First-principles data

Within DFT-r2SCAN, face-centered cubic tantalum is found to have a volume of 18.7 Å³/atom. When Ta (P-421m) is measured, the volume is 18.41 Å³/atom (diffraction).
Ti2NbN3 [P-3m1] (+1.2% biaxial strain in the (0001) plane) was studied in DFT-PBE, where its volume equals 10.1 Å³/atom.
Within MACE-MPA-0 (machine-learned potential), LiAg₃Ir₂O₆ [C2/m] (-3% uniaxial strain along [010]) is found to have a volume of 12.9 Å³/atom. Experimentally, unstrained LiAg3Ir2O6 (C2/m) has a volume of 12.60 Å³/atom (298 K, diffraction).
Au₂PdSn₃ [R-3c] was studied in DFT-PBEsol, where its volume equals 21.4 Å³/atom.
Within DFT-PBE, CrC [Fm-3m] is found to have a volume of 8.7 Å³/atom.
Within SevenNet-l3i5 (machine-learned potential), LiRh [P-6m2] (-2% biaxial strain in the (0001) plane) is found to have a volume of 13.1 Å³/atom.
M'-type dysprosium tantalate was studied in PET-OMat-S (machine-learned potential), where its volume equals 12.6 Å³/atom. Experimentally, DyTaO4 (P2/c) has a volume of 12.36 Å³/atom (diffraction).
TaNbC [P3m1] (P3m1 order with 10% unlike pairs) was studied in MACE-MPA-0 (machine-learned potential), where its volume equals 13.9 Å³/atom.
Within DFT-PBEsol, PbSiCSn [Cm] (at 1 GPa) (remark: doubtful: the cells may differ in a second way, such as a distortion that only some of them made, so their differences needn't come from the stated change) is found to have a volume of 20.0 Å³/atom.
MgGeO3 [Cm] (+0.5% uniaxial strain along [100]) was studied in DFT-r2SCAN, where its volume equals 10.8 Å³/atom. As measured, unstrained MgGeO3 (C2/c) has a volume of 10.88 Å³/atom (293 K, diffraction).
Within DFT (LDA), MgZnO2 [R-3m] is found to have a volume of 9.2 Å³/atom.
Within rigid-ion Morse (force field), ScAlO3 [R32] (at 8 GPa) is found to have a volume of 9.8 Å³/atom. When ScAlO3 (Pnma) at ambient pressure is measured, the volume is 9.30 Å³/atom (283 K, diffraction).
Within DFT-r2SCAN, Pt₅InAl [P4/mmm] is found to have a volume of 16.3 Å³/atom.
YTaCu₂Si₄ [P4mm] (+1.6% biaxial strain in the (110) plane) was studied in DFT-PBE, where its volume equals 16.4 Å³/atom.
Within GFN1-xTB (tight binding), Ge5Si [P3m1] is found to have a volume of 23.9 Å³/atom.
Within MEAM (force field), MnCoNi₆ [P4/mmm] (-1.6% biaxial strain in the (001) plane) is found to have a volume of 11.0 Å³/atom.
Within PET-OMat-S+D3(BJ) (machine-learned potential), Cu₂Ga₂S₃Se [Pc] is found to have a volume of 19.2 Å³/atom.
Within GFN1-xTB (tight binding), NiSi2 [Fm-3m] (-1.5% uniaxial strain along [110]) is found to have a volume of 15.1 Å³/atom. Experimentally, unstrained NiSi2 (Fm-3m) has a volume of 13.17 Å³/atom (diffraction).
Within GFN1-xTB (tight binding), NbMoS₄ [P-6m2] is found to have a volume of 17.0 Å³/atom.
H-phase Ti₂AlC was studied in DFT-r2SCAN, where its volume equals 13.9 Å³/atom.
Ba₂ZrTiO₆ [Fm-3m] (at 20 GPa) was studied in DFT-PBE, where its volume equals 12.7 Å³/atom.
Within DFT-PBE, BaCdTe₂ [R-3m] (at 6 GPa) is found to have a volume of 31.7 Å³/atom.
rock-salt TiN [Fm-3m] (+1% biaxial strain in the (110) plane) was studied in GFN1-xTB (tight binding), where its volume equals 9.3 Å³/atom. In the lab, unstrained TiN (Fm-3m) shows a volume of 9.51 Å³/atom (diffraction).
MgSnSeTe [P4/mmm] was studied in DFT (LDA), where its volume equals 25.8 Å³/atom.
MgTi₂O₄ spinel [Fd-3m] (at 5 GPa) was studied in DFT (LDA), where its volume equals 10.2 Å³/atom.
Al₂SeS [P-6m2] (+1.5% biaxial strain in the (0001) plane) was studied in revPBE+D3(BJ), where its volume equals 22.3 Å³/atom.
Ni₄AuCuSn₂ [Amm2] (-0.5% uniaxial strain along [100]) was studied in SevenNet-l3i5 (machine-learned potential), where its volume equals 14.2 Å³/atom.
Within DFT-PBEsol, CSi2 [P3m1] is found to have a volume of 12.6 Å³/atom.
Within DFT-PBEsol, InGaSe2 [I222] (+1.5% biaxial strain in the (001) plane) is found to have a volume of 24.9 Å³/atom.
InGaAlN₃ [P3m1] (at 6 GPa) was studied in PET-OMat-S (machine-learned potential), where its volume equals 12.3 Å³/atom.
L12 Pt₃In was studied in PBE+rVV10L, where its volume equals 16.4 Å³/atom. Measurements on it find a volume of 15.86 Å³/atom (diffraction).
LiFePO4 [Pnma] (+0.5% uniaxial strain along [100]) was studied in PET-OMat-S (machine-learned potential) (remark: not the ground state), where its volume equals 10.8 Å³/atom. In experiments on unstrained LiFePO4 (Pnma), the volume is 10.41 Å³/atom (293 K, diffraction).